Calculations on InN (space group P-6m2) with r²SCAN yield a volume per atom of 13.1 Å3/atom. Experiment gives InN (P63mc) a volume of 15.39 Å³/atom (diffraction).
With r²SCAN, we obtain for trigonal BiSnPd<sub>2</sub>Au (space group P3m1, No. 156) a volume per atom of 23.1 Å3/atom.
With HISS, we obtain for tetragonal ZnSc<sub>2</sub>GdN (space group P4/mmm, No. 123) a magnetization M of 1.44 μB/atom.
With r²SCAN, we obtain for orthorhombic Sn<sub>3</sub>SiC (space group Ima2, No. 46) (at 2 GPa) a volume per atom of 20.1 Å3/atom.